WTaN2 (space group P-6, #174), cell parameters taken from TaNbN2
functional: rev-vdW-DF2
DOS near E_F (about ±0.4 eV): 0.490 states/eV per atom

InBN2 (space group Cm, #8), under 12 GPa
functional: LDA
DOS near E_F (about ±0.4 eV): 0.084 states/eV per atom

Ti3WSe2Te6 (space group P3m1, #156), cell parameters taken from WMo3Se2Te6
functional: rev-vdW-DF2
DOS near E_F (about ±0.4 eV): 0.718 states/eV per atom

rock-salt vanadium monoxide (space group Fm-3m, #225), -1.5% (110) biaxial strain
functional: AM05
DOS near E_F (about ±0.4 eV): 0.732 states/eV per atom
maximum spin magnetic moment on a single atom: 1.613 Bohr magnetons

VZrHfN3 (space group P3m1, #156)
functional: BLYP
remark: doubtful
DOS near E_F (about ±0.4 eV): 0.580 states/eV per atom

Pd4S5F3 (space group Imm2, #44)
functional: PBE
DOS near E_F (about ±0.4 eV): 0.528 states/eV per atom

NbAsP (space group Cm, #8), under 12 GPa
functional: PBEsol
remark: doubtful: the average over energy may be far from the value at the Fermi level itself, and can even change the other way
DOS near E_F (about ±0.4 eV): 0.146 states/eV per atom

CoZrAs (space group P-42m, #111)
functional: r2SCAN
DOS near E_F (about ±0.4 eV): 0.472 states/eV per atom
E − E(F-43m ordering): 461.8 meV atom⁻¹

Ti12In2TlSn (space group P-6m2), +2.25% uniaxial strain along [0001]
functional: PBE
DOS near E_F (about ±0.4 eV): 1.204 states/eV per atom

Hf2Zr3Se10 (space group C2/m)
functional: PBEsol
remark: doubtful
DOS near E_F (about ±0.4 eV): 0.339 states/eV per atom

Nb2ZrPb3O9 (space group P4/mmm, #123), +2% (001) biaxial strain
functional: AM05
DOS near E_F (about ±0.4 eV): 0.318 states/eV per atom

ordered Ta0.5Nb0.5MoIr2Si2 (space group Pm, #6), -2.4% (001) biaxial strain
functional: PBE
DOS near E_F (about ±0.4 eV): 0.512 states/eV per atom
spin polarization near E_F: 3.46 %
maximum spin magnetic moment on a single atom: 0.254 Bohr magnetons

ordered W0.75Mo0.25Te2 (space group Pm, #6), uniaxial strain ε = +0.75% along [001]
functional: PBE
DOS near E_F (about ±0.4 eV): 0.300 states/eV per atom

NiPdRu6Si4 (space group Pm, #6), -2.25% (001) biaxial strain
functional: PBE
DOS near E_F (about ±0.4 eV): 0.800 states/eV per atom
E(ε) − E(0): 12.63 meV atom⁻¹
⟨σ_∥⟩ (tension positive): -6.891 GPa

NiPtFeCr (space group Pmm2, #25)
functional: r2SCAN
DOS near E_F (about ±0.4 eV): 0.778 states/eV per atom
maximum spin magnetic moment on a single atom: 3.144 Bohr magnetons

lautite (CuAsS) (space group Pnma, #62), +1% (001) biaxial strain
functional: PBE
DOS near E_F (about ±0.4 eV): 0.104 states/eV per atom
E(ε) − E(0): 0.992 meV atom⁻¹
⟨σ_∥⟩ (tension positive): 0.826 GPa

Ge6Si5C (space group P3m1)
functional: PBE
DOS near E_F (about ±0.4 eV): 0.100 states/eV per atom

NbWS3Te (space group P-6m2, #187)
functional: PBE+D3(BJ)
remark: doubtful
DOS near E_F (about ±0.4 eV): 0.398 states/eV per atom

MoW2NbSe8 (space group Pmm2, #25)
functional: LDA
remark: doubtful
DOS near E_F (about ±0.4 eV): 0.266 states/eV per atom

Ag3Cu9Sn4 (space group Pm), +1.5% uniaxial strain along [001]
functional: PBE
remark: doubtful
DOS near E_F (about ±0.4 eV): 0.262 states/eV per atom
E(ε) − E(0): 0.617 meV atom⁻¹

NbZrTi2Ge2Si6 (space group C222, #21), +1.6% equibiaxial strain in (010), other strain components zero
functional: PBEsol
DOS near E_F (about ±0.4 eV): 0.300 states/eV per atom
⟨σ_∥⟩ (tension positive): 5.012 GPa

Pt3Al7 (space group Im-3m)
functional: PBE
remark: doubtful
DOS near E_F (about ±0.4 eV): 0.255 states/eV per atom

BiCrO4 (space group Cmcm, #63)
functional: r2SCAN
DOS near E_F (about ±0.4 eV): 0.255 states/eV per atom
spin polarization near E_F: 82.83 %
maximum spin magnetic moment on a single atom: 1.515 Bohr magnetons

PtRh5B6 (space group R32, #155), +1% (0001) biaxial strain
functional: PBEsol
DOS near E_F (about ±0.4 eV): 0.236 states/eV per atom
E(ε) − E(0): 1.816 meV atom⁻¹
⟨σ_∥⟩ (tension positive): 2.919 GPa

Ga4Co (space group Im-3m, #229)
functional: PBE
DOS near E_F (about ±0.4 eV): 0.755 states/eV per atom
highest Gamma-point phonon wavenumber of the calculated cell: 294.3 1/cm

Zr2CO (space group R-3m, #166)
functional: LDA
DOS near E_F (about ±0.4 eV): 0.299 states/eV per atom

NbTa5C6 (space group P-6, #174), under 1.5 GPa
functional: rSCAN
DOS near E_F (about ±0.4 eV): 0.440 states/eV per atom

spinel FeCr2S4 (space group Fd-3m)
functional: vdW-DF-cx
DOS near E_F (about ±0.4 eV): 0.488 states/eV per atom
spin polarization near E_F: 87.97 %
maximum spin magnetic moment on a single atom: 3.074 Bohr magnetons
measured: ordered moment = 3.69 μB (for Fe, at 4 K, by neutron diffraction, on a powder)

Si6CGe5 (space group P3m1, #156), -1.5% (0001) biaxial strain
functional: PBE
DOS near E_F (about ±0.4 eV): 0.088 states/eV per atom

WTaSe4 (space group Pmmn, #59)
functional: PBEsol
remark: doubtful
DOS near E_F (about ±0.4 eV): 0.448 states/eV per atom

B2NAs (space group Pm, #6), shear strain of +3% between the [001] and [010] directions
functional: PBEsol
DOS near E_F (about ±0.4 eV): 0.139 states/eV per atom
E(ε) − E(0): 4.095 meV atom⁻¹
shearing stress (τ): 4.315 GPa

Al6Co2RhRu3 (space group Cm, #8)
functional: PBE
remark: doubtful
DOS near E_F (about ±0.4 eV): 0.460 states/eV per atom